β-HCoO2: calculated and measured properties

Lattice constant a: calculated: r2SCAN 2.848 Å | experiment: 2.85 Å (3-layer polytype, powder XRD)
Lattice constant c: calculated: r2SCAN 12.92 Å | experiment: 13.18 Å (3-layer polytype, powder XRD)
Density: calculated: r²SCAN+rVV10 5.08 g/cm³; HSE06 5.09 g/cm³; r2SCAN 5.049 g/cm³; r²SCAN+U 5.03 g/cm³; PBEsol 5.07 g/cm³ | experiment: 4.931 g/cm³ (heterogenite, calculated from X-ray cell); 4.92 g/cm³ (NaHF2 type, X-ray density, X-ray powder diffraction); 4.72 g/cm³